Computed values

## YGa2 [P6/mmm]
r2SCAN results
atomic volume: 21 A^3/atom
experiment: volume = 21.05 Å³/atom (diffraction)

## AlGaIn2O6 [P-6m2, No. 187]
PBEsol results
elastic constant C33: 298.2 GPa
elastic constant C44: 101.9 GPa
VRH Poisson's ratio: 0.310
longitudinal wave velocity of the polycrystalline aggregate: 6.972 km/s
polycrystalline transverse sound velocity: 3.657 km/s
Debye temperature from elastic constants: 543.3 K

## InGa [Pm-3m]
LAK results
density of electronic states g(E) within roughly 0.2 eV on either side of the Fermi level: 0.407 states/eV per atom

## Cu3YBa2O8 [P4/mmm, No. 123], -1% biaxial strain parallel to (001)
r2SCAN results
relative change in the (001) interplanar spacing: 0.747 %

## Re2RbO6 [Fd-3m, No. 227]
PET-OMat-S (machine-learned potential) results
atomic volume: 15 A^3/atom

## Ti2ZrBa3Se9 [P4mm, No. 99]
PBE results
remark: doubtful: it includes the strain energy of another functional's geometry
formation energy: -1.5 eV atom⁻¹

## Si2GeSn [Cm, No. 8], uniaxially strained by +1% along [100]
GFN1-xTB (tight binding) results
strain energy per atom: 0.558 meV per atom
longitudinal stress in uniaxial tension (+) or compression (−): 0.630 GPa

## antiperovskite Co3MgC [Pm-3m, No. 221]
PBEsol results
maximum local spin moment: 0.366 Bohr magnetons

## nickel arsenide [P63/mmc, No. 194], wurtzite starting geometry
PBE results
density ρ: 6.399 g cm⁻³
average nearest-neighbor distance: 2.337 Å
lattice constant a: 4.047 Å
c-axis lattice parameter: 4.888 Å
smallest separation between any nickel atom and another atom: 2.337 Å
experiment: a = 3.638, c = 5.059 Å (NiAs type (B8)); NiAs (nickeline, P63/mmc): density = 7.78 g/cm³ (from specific gravity)

## AlScIn2N4 [Cm, No. 8], uniaxially strained by -2% along [100]
AM05 results
CBM effective mass: 0.20 m₀

## Ni2PI [R-3m, No. 166]
PBE results
atomic volume: 17 A^3/atom

## potassium chromium disulfide [R-3m, No. 166], (10-11)-layered antiferromagnetic order
WC results
remark: doubtful: it includes the strain energy of another functional's geometry
energy referenced to the state obtained from a ferromagnetic (FM) initial guess: 46.90 meV per Cr atom